DFT (PBEsol) gives Sr2ScTaO6 [P4/mmm] (+1% strain applied along the [001] axis) an energy relative to the unstrained cell of 1.000 meV/atom and a uniaxial stress, positive in tension of 2.715 GPa.
r2SCAN meta-GGA predicts that TaAg8 [I4/mmm] has a theoretical band gap of 0.00 eV.
r2SCAN meta-GGA gives double perovskite La2ZnIrO6 (under 7.5 GPa pressure) (remark: doubtful: the gap is so narrow that the bands may be crossed or inverted) a theoretical band gap of 0.07 eV.
r2SCAN meta-GGA predicts that ordered Zn0.2Hg0.8Se0.4Te0.6 [I-4m2] (-0.5% (001) biaxial strain) has a lattice constant a of 4.455 Å, a lattice constant c of 31.89 Å, a density of 7.392 g/cm³, a mean distance to the nearest neighbour of 2.701 Å, a shortest distance from Se to its first shell of neighbours of 2.700 Å and a longest distance from Se to its first shell of neighbours of 2.702 Å.
HSE06 hybrid DFT predicts that Ca2CdSb2 [Cmc21] has a volume of 30.1 Å³ per atom. Experimentally, Ca2CdSb2 (Pnma) has a volume of 29.25 Å³/atom (120 K, diffraction).
r2SCAN meta-GGA gives ordered Hg0.4Mg0.6S0.2Se0.8 [R3m] (+2.4% strain applied along the [0001] axis) a volume of 27.1 Å³ per atom.
DFT (PBEsol) gives Mg4IrPtAl2 [P-6m2] (+2% (0001) biaxial strain) a density of states within about 0.2 eV of the Fermi level of 0.502 states/eV per atom and a mean in-plane stress, positive in tension of 3.943 GPa.
r2SCAN meta-GGA predicts that SrHfSe3 [Amm2] (remark: doubtful) has a hole mass (harmonic mean over directions) of 0.617 m_e.
r2SCAN+D3(BJ) gives C26H8Br2F14N2O4 [P-1] a lattice constant a of 5.267 Å, a density of 2.191 g/cm³ and a mean distance to the nearest neighbour of 1.288 Å.
r2SCAN meta-GGA gives Mg6Rh2Pt [P-3m1] (-1% (0001) biaxial strain) a strain normal to the (0001) plane of 0.645 %.
MACE-MPA-0 (machine-learned potential) gives TiNb6Pb [Amm2] an energy of formation of 0.01 eV per atom.
HSE06 hybrid DFT predicts that Cs2HgPo2 [C2/m] has a theoretical band gap of 1.45 eV.
rev-vdW-DF2 gives ZrTi3Se8 [R-3m] a theoretical band gap of 0.00 eV.
EAM (force field) gives Co3PtNi2 [P3m1] a volume of 11.7 Å³ per atom.
GFN1-xTB (tight binding) predicts that hexagonal close-packed Ru has a volume of 14.1 Å³ per atom. As measured, it has a volume of 13.57 Å³/atom (diffraction).
EV93 gives RbGaBr6 [P1] a mean electronic relative permittivity of 2.906 and a long-wavelength refractive index (mean over directions) of 1.705.
DFT-LDA gives MnRuRhGe [F-43m] a density of states within about 0.2 eV of the Fermi level of 0.584 states/eV per atom, a mean Fermi velocity of 2.194 10⁵ m/s, a spin polarisation near the Fermi level of 95.61 %, a shear modulus (Hill average) of 99.54 GPa, a Young's modulus (Hill average) of 264.3 GPa and an elastic constant C11 of 349.6 GPa.
rVV10 predicts that Pb7SiC4 [P3m1] (under 4 GPa pressure) has a density of states within about 0.4 eV of the Fermi level of 0.349 states/eV per atom.
PET-OMat-S (machine-learned potential) gives TiTa15 [Pm-3m] a lowest optical phonon at the zone centre (negative if imaginary) of 71.86 cm⁻¹.
PET-MAD-S 1.6 (machine-learned potential) predicts that TiAg3 [P4/nmm] has a lowest optical phonon at the zone centre (negative if imaginary) of 50.40 cm⁻¹.
DFT-LDA predicts that BS [P63mc] (remark: doubtful) has a mean Fermi velocity of 7.358 10⁵ m/s.
DFT (PBEsol) predicts that In3Ga3Al4P6As4 [Cm] (on the lattice of In3Ga3Al4P6Sb4) has a mean electron mass of 0.04 electron masses.
rev-vdW-DF2 predicts that ZrSn2Se3S3 [R3] (remark: doubtful: the gap is so narrow that the bands may be inverted) has a hole mass (harmonic mean over directions) of 0.528 m_e.
r2SCAN meta-GGA predicts that LiBi2NbSe6 [C2/m] has a hole mass (harmonic mean over directions) of 0.387 m_e.